## F4KY (R-3m, no. 166), (11-20) surface, thickness t = 4.0 Å
SevenNet-l3i5 (machine-learned potential) results
surface energy σ: 0.3 J/m^2

## HfO5W (Pm, no. 6)
GGA-PBEsol results
remark: doubtful: the average over energy may be far from the value at the Fermi level itself, and can even change the other way
electronic DOS in a window of about ±0.4 eV centered on the Fermi energy: 0.025 states/eV per atom

## AgCuTi2 (P4mm, no. 99), (1 1 0) surface, thickness t = 8.9 Å
r2SCAN+SOC results
workfunction: 4.4 eV

## Ni2Sc2Sn (P4/mbm, no. 127), (1 0 0) surface, thickness t = 10.7 Å
GGA-PBE results
electronic DOS in a window of about ±0.2 eV centered on the Fermi energy: 0.577 states/eV per atom

## Bi3Mg2O12Sb (Cmm2, no. 35)
LDA results
remark: doubtful: it includes the strain energy of another functional's geometry
excess enthalpy over a mechanical mixture of P42/mnm MgBi2O6 and P42/mnm MgSb2O6: 3.347 meV atom⁻¹

## Ba2SrTi3O9 (Pmm2), neutral Ba vacancy, 30-atom cell
LDA results
remark: doubtful: the moment doesn't fit the electron count, so bands are partly filled on this k-mesh
net μ_spin per cell: 0.501 Bohr magnetons
maximum local spin moment: 0.095 Bohr magnetons

## B1 InN, (0 0 1) surface, thickness t = 4.7 Å
GGA-PBEsol results
surface energy σ: 0.9 J/m^2

## Hf6N7Zr (C2/m, no. 12)
SevenNet-l3i5 (machine-learned potential) results
bulk modulus K: 259 GPa

## LaThZn (Ima2, no. 46)
r²SCAN results
E_form: -0.1 eV/atom

## P4Sr3 (Fdd2, no. 43)
r²SCAN results
average volume per atom: 26 Å3/atom
lab value: volume = 25.90 Å³/atom (diffraction)

## HfN2Ti (P4/nmm, no. 129)
rev-vdW-DF2 results
remark: doubtful: it includes the strain energy of another functional's geometry
E_form: -2.0 eV/atom

## FeO4Sb (Cmmm, no. 65), neutral O vacancy (V_O) (next to 2 Fe and 1 Sb), pure-element reservoirs, 24-atom supercell
GGA-PBEsol results
remark: doubtful
defect formation enthalpy ΔH_f: 2.7 eV

## CdS3Se3Zn5 (P3m1, no. 156), Sb incorporated on the S sublattice (Sb_S) (site 2 of 3), 1/9 substitution
r²SCAN results
lattice parameter along the a axis: 3.981 Å
c: 19.67 Å
avg. dopant–NN distance (4 neighbors): 2.571 Å
relative change in volume per atom: 2.091 %

## SnSSe (P3m1)
LAK results
harmonic mean of the directional hole effective masses: 0.778 m₀

## trigonal Te
revTPSS results
average volume per atom: 34 Å3/atom
lab value: volume = 33.77 Å³/atom (diffraction)

## CsF6GeRb (F-43m, no. 216), (1 1 0) surface, thickness t = 6.4 Å
GGA-PBE results
mean nearest-neighbour distance: 2.087 Å
film thickness measured between the outermost atomic centers: 5.285 Å
minimum nearest-neighbour distance: 1.820 Å

## Ge4Sn (C2/m, no. 12), neutral H interstitial (H_i), Ge-rich case, periodic cell with 30 atoms
PET-OMat-S (machine-learned potential) results
defect formation enthalpy ΔH_f: 0.9 eV

## S4SnTa (P2/m, no. 10)
r2SCAN+D3(BJ)-ATM results
average volume per atom: 22 Å3/atom

## Mo3WS4Se4 (R3m), sheet, 1 layer
vdW-DF results
remark: doubtful
electron affinity: 3.8 eV

## Si (Ia-3), neutral Si vacancy, 32-atom cell, from the pure elements
spline MEAM (force field) results
defect formation enthalpy ΔH_f: 2.2 eV
lab value: Si (Fd-3m): vacancy formation energy = 4 eV (high-purity bulk, sealed in hydrogen atmosphere)

## YSc4N5 (C2/m), (110) surface, 9.1 Å film
GGA-PBEsol results
ionization potential (IP): 3.5 eV

## α-Ta, Au on a lattice site (Au_Ta), 1/32 substitution
GGA-PBE results
ΔE_sub: -0.3 eV

## Ti2C (I41/amd), N substituting for C, 1 in 8
GGA-PBEsol results
ΔE_sub: -2.2 eV

## L12 TiCo3 (Pm-3m), (111) surface, 4.1 Å film
GGA-PBE results
remark: doubtful
workfunction: 4.2 eV

## Cd2S3Se2Zn3 (R3m, no. 160)
Stillinger-Weber (force field) results
single-crystal elastic constant C44: 33.57 GPa
ν (Hill average): 0.275
polycrystalline P-wave velocity: 4.919 km s⁻¹
transverse sound velocity v_t of the polycrystalline aggregate: 2.741 km s⁻¹
Debye temperature derived from elastic moduli: 319.4 K

## AsPTa2 (Imm2, no. 44), (0 1 0) surface, thickness t = 6.8 Å
GGA-PBEsol results
electronic DOS in a window of about ±0.2 eV centered on the Fermi energy: 0.528 states/eV per atom

## Pb5S4Se (R-3m), (11-20) surface, 4.2 Å film
MS2 results
remark: doubtful: it includes the strain energy of another functional's geometry
surface energy σ: 0.3 J/m^2

## BeS2TeZn2 (Imm2, no. 44), (0 1 0) surface, thickness t = 5.9 Å
r²SCAN results
surface energy σ: 0.5 J/m^2

## Ag2AuInO2 (P21/m, no. 11)
GGA-PBE results
remark: doubtful: the cell and its end members may not have kept one structure
excess enthalpy over a mechanical mixture of Pmma InAu3O2 and Pmma InAg3O2: -25.17 meV atom⁻¹

## MoS6W2 (P1, no. 1), Ta incorporated on the Mo sublattice (Ta_Mo), 1/4 substitution
PBE+D3(BJ) results
lattice parameter along the a axis: 3.174 Å
b-axis lattice constant: 6.225 Å
c: 8.404 Å
avg. dopant–NN distance (6 neighbors): 2.439 Å
relative change in volume per atom: -0.148 %

## C3Nb4 (R3m, no. 160), (11-20) surface, thickness t = 7.8 Å
GGA-PBE results
electronic DOS in a window of about ±0.2 eV centered on the Fermi energy: 0.706 states/eV per atom

## Ge7Si (P-43m, no. 215)
GGA-PBE results
theoretical density: 4.775 g/cm³
mean nearest-neighbour distance: 2.458 Å
lattice parameter along the a axis: 5.714 Å
Ge–neighbour distance averaged over the 4 closest atoms: 2.479 Å
Si–neighbour distance averaged over the 4 closest atoms: 2.442 Å